Computed values

- Zn₈Pd₉Ca₂ in R3̄m: r2SCAN ρ_calc 8.21 g cm⁻³, atomisation energy per atom 3.33 eV atom⁻¹, total DOS at the Fermi energy 0.26 per eV per atom
- Mn₂NiF₆ in P4̄2₁m: PBEsol net spin moment 0.0 Bohr magnetons per atom
- NaHF2 in I4/m: PBE shear modulus μ 4.2 GPa, elastic modulus (E) 12 GPa
- CdNH₃I₂ in Cm: optB86b-vdW layer exfoliation energy 39.5 meV Å⁻²
- Cu₃Na₂KP₂ in R3̄m: r2SCAN ρ_calc 3.60 g cm⁻³, energy above the lowest-energy combination of other phases -28 meV atom⁻¹, atomisation energy per atom 3.12 eV atom⁻¹
- ordered KMg₀.₅Cd₀.₅Br₃ in P2₁/m: r2SCAN formation energy from the elements -1.6 eV atom⁻¹
- ReBaO₃ in C2/m, no spin: r2SCAN cell volume per atom 17 Å³ per atom
- CuMgAs in P6̄2m: r2SCAN calculated band gap 0.0 eV
- NaZr2VSe4 in R-3m, element: Na: r2SCAN+rVV10 calculated energy gap E_g of the framework with all Na atoms removed 0.00 eV
- Pd₃CaAs₂ in P6/mmm: r2SCAN+rVV10 net spin moment 0.0 Bohr magnetons per atom
- silver orthosilicate in P4₂/n: r2SCAN ρ_calc 6.65 g cm⁻³, energy above the lowest-energy combination of other phases -9 meV atom⁻¹, atomisation energy per atom 4.17 eV atom⁻¹
- Cs2KAuF6 in P4/m: r2SCAN+rVV10 net spin moment 0.0 Bohr magnetons per atom
- BaMnON in P4/nmm: r2SCAN net spin moment 0.0 Bohr magnetons per atom
- Sr3InAs3 in Pnma: r2SCAN+rVV10 formation energy from the elements -1.2 eV atom⁻¹
- potassium bisulfate in P1: r2SCAN+rVV10 cell volume per atom 13 Å³ per atom; vs measured: KHSO4 (Pbca): volume 13.96 Å³/atom (294 K, diffraction)
- Mn₃O₂F₄ in P4₂/mnm: r2SCAN+U transport spin polarization for the optimal current direction 0.0 %, maximal altermagnetic spin-splitting energy 0.00 eV, average AM spin splitting 0.000 eV, energy of the lowest non-altermagnetic order relative to the lowest altermagnetic order -18.7 meV per magnetic atom
- ReRuBr₂Cl₄ in C2/m: r2SCAN+rVV10 formation energy from the elements -0.7 eV atom⁻¹
- SrLi₂Cl₄ in I4̄2m: r2SCAN+rVV10 formation energy from the elements -2.3 eV atom⁻¹
- AgCs₄I₃ in Pm3̄m: r2SCAN+rVV10 cell volume per atom 56 Å³ per atom
- Au₂BaO₄ in I4₁/a: r2SCAN formation energy from the elements -1.2 eV atom⁻¹
- Ni₃K₂Cs₂F₁₀ in I4/mmm: r2SCAN+U calculated band gap 5.1 eV
- MoLiO₂ in I4₁/amd: r2SCAN linear response Weiss constant θ from linear-response J_ij -1839 K
- RuMnLa₂O₆ in R3̄: r2SCAN+U ρ_calc 6.95 g cm⁻³, energy above the lowest-energy combination of other phases 19 meV atom⁻¹
- MnCs₂Cl₅ in P4/mmm: r2SCAN+U+rVV10 calculated band gap 1.3 eV